Calculated properties

Crystal & Symmetry & System & lab value & Theory & Cell volume per atom [Å^3/atom] \\
\hline
Y2Re4SiGeC2 & Amm2 & at 6 GPa & - & r2SCAN meta-GGA & 15 \\
In$_{3}$N$_{2}$As & Imm2, #44 & biaxially strained by -1% in the (001) plane & - & SevenNet-l3i5 (machine-learned potential) & 20 \\
Ga$_{4}$Te$_{2}$SeS & P3m1, #156 & P3m1-ordered, unlike-pair fraction 25% & - & DFT-LDA & 25 \\
LiAlTi$_{2}$O$_{6}$ & Pmm2, #25 & - & - & DFT (PBEsol) & 13 \\
GaN (gallium mononitride) & P6$_{3}$/mmc, #194 & at 10 GPa & GaN (P63mc) at ambient pressure: volume = 11.52 Å³/atom (diffraction) & PET-OMat-S (machine-learned potential) & 11 \\
wurtzite InAs & P63mc & - & InAs (F-43m): volume = 27.79 Å³/atom (diffraction) & PBE+D3(BJ) & 29 \\
Mg$_{3}$ZnO$_{4}$ & P4/mmm, #123 & - & - & rigid-ion Morse (force field) & 9 \\
SnZn$_{2}$O$_{3}$ & Cm, #8 & - & - & DFT (PBEsol) & 15 \\
ScAlO3 & R3c & - & ScAlO3 (Pnma): volume = 9.30 Å³/atom (293 K, diffraction) & r2SCAN meta-GGA & 10 \\
bcc elemental sodium & - & - & volume = 37.71 Å³/atom (5 K, diffraction) & EAM (force field) & 39 \\
Hf$_{4}$S$_{5}$TeSe$_{2}$ & Cm, #8 & - & - & PET-MAD-S 1.6 (machine-learned potential) & 25 \\
CoPtPd$_{2}$Si$_{4}$ & Pm, #6 & +3% strain applied along the [010] axis & - & PET-OMat-S (machine-learned potential) & 14 \\
TaWMoP$_{3}$ & Cm, #8 & biaxially strained by -2% in the (100) plane & - & PET-MAD-S 1.6 (machine-learned potential) & 14 \\
bcc gold & - & - & Au (Fm-3m): volume = 16.88 Å³/atom (293 K, diffraction) & PBE+D3(BJ) & 18 \\
anatase titanium(IV) oxide & I4$_{1}$/amd, #141 & biaxially strained by +2% in the (001) plane & unstrained TiO2 (I41/amd): volume = 11.35 Å³/atom (298 K, diffraction) & r2SCAN meta-GGA & 12 \\
MoCo & R$\bar{3}$m, #166 & biaxially strained by +0.75% in the (0001) plane & - & EAM (force field) & 14 \\